DFT results

Crystal & Space group & System & Functional & Largest on-site spin moment [μB] & measured \\
\hline
monoclinic GeCu2O4 & No. 15 & - & LDA & 0.000 & GeCu2O4 (I41/amd): ordered moment = 0.89 μB (for Cu, roughly, at 2 K, by neutron diffraction, on a powder) \\
hexagonal vanadium(IV) telluride (VTe2) & No. 187 & -1% biaxial strain in the (0001) plane & SOGGA & 0.901 & - \\